| Formula | Symmetry | Case | Functional | Remark | Result | experimental value |
|---|---|---|---|---|---|---|
| Cd$_5$ZnSTe$_5$ | P3m1 | - | PET-OMat-S (machine-learned potential) | without LO-TO splitting | top optical phonon 256 cm⁻¹ | - |
| YZr$_2$Rh | P4mm | - | PBEsol | doubtful | Drude plasma energy (along c) 3.311 eV | - |
| In$_4$SnO$_8$ | C2/m | - | LDA | doubtful | hole mass (harmonic mean over directions) 3.658 m_e | - |
| SrCu$_2$GeSi | I4mm | - | MS-PBEl | - | density of states within about 0.2 eV of the Fermi level 0.310 states/eV per atom | - |
| Nb6AlBi | #200 | using the Nb6InBi cell parameters | PBEsol+SOC | - | density of states within about 0.2 eV of the Fermi level 1.351 states/eV per atom | - |
| B2 NiMn | Pm$\bar{3}$m | +1.5% uniaxial strain along [111] | HISS | - | density of states within about 0.2 eV of the Fermi level 0.126 states/eV per atom; spin polarisation near the Fermi level 100 %; largest spin moment on one atom 4.150 μB; energy relative to the unstrained cell 1.684 meV/atom; uniaxial stress, positive in tension 3.445 GPa | - |
| Sc$_2$GeMoO$_8$ | I$\bar{4}$ | - | HSE06 | - | density 5.094 g/cm³; mean distance to the nearest neighbour 1.841 Å; lattice constant a 4.891 Å; lattice constant c 10.54 Å; mean distance from the Sc site to its 8 nearest neighbours 2.222 Å | - |
| Hf$_2$ZrGa$_3$Al$_6$ | Fmmm | -0.8% biaxial strain in the (001) plane | PET-MAD-S 1.6 (machine-learned potential) | - | volume 17.0 Å³ per atom | - |
| In$_3$GaTeS$_3$ | Pm | +1.5% biaxial strain in the (001) plane | r2SCAN | - | static permittivity 15.2 | - |
| C16 Zr$_2$Ni | I4/mcm | - | PET-OMat-S (machine-learned potential) | - | lowest optical phonon at the zone centre (negative if imaginary) 103.3 cm⁻¹ | - |
| La$_2$Y$_2$Pt$_2$O | I4/mmm | - | r2SCAN-L | - | calculated band gap 0.00 eV | - |
| ZnCd$_3$Hg$_2$Se$_4$Te$_2$ | Cm | - | r2SCAN+rVV10 | - | energy of mixing from Cd2HgSe2Te and Zn2HgSe2Te in the P3m1 structure 7.193 meV/atom | - |
| ZrIrAgIn | F-43m | on the lattice of ZrIrCuIn | MACE-MPA-0 (machine-learned potential) | - | lowest optical phonon at the zone centre (negative if imaginary) 91.02 cm⁻¹ | - |
| BaSrCa2Si2 | Pmn21 | - | r2SCAN | - | energy of formation -0.54 eV per atom | - |
| InAsO$_2$ | R$\bar{3}$m | - | LDA | - | volume 14.3 Å³ per atom | - |
| Sr3GeO5 | P-43m | at 15 GPa | PBEsol | - | volume 14.5 Å³ per atom | - |
| Li6AsBi | P-6m2 | - | TASK | - | hole mass (harmonic mean over directions) 0.382 m_e | - |
| YRhIn$_2$ | Cmcm | - | r2SCAN | - | longest distance from Y to its first shell of neighbours 3.444 Å | - |
| HfNbV2C4 | Pmm2 | on the lattice of HfNbTi2C4 | r2SCAN | - | density of states within about 0.2 eV of the Fermi level 0.429 states/eV per atom | - |
| CsRbLi$_4$BiSb | Pmm2 | - | SevenNet-l3i5+D3(BJ) (machine-learned potential) | doubtful: it relaxed to a cell whose proportions differ from the given one's by over 8% | bulk modulus 18 GPa | - |
| Ca$_2$SnO$_4$ | Pbam | - | AM05 | - | volume 13.1 Å³ per atom | volume 13.02 Å³/atom (diffraction) |
| Mg$_4$ZnSe$_5$ | R3m | at 6 GPa | HISS | - | calculated band gap 3.88 eV | - |
| Zn$_3$Y$_6$Al$_2$In | Immm | - | PBEsol | - | energy of formation -0.42 eV per atom | - |
| HfAuIn | F$\bar{4}$3m | - | PBEsol | - | lowest optical phonon at the zone centre (negative if imaginary) 139.1 cm⁻¹; birefringence (extraordinary less ordinary index) 0.000 | - |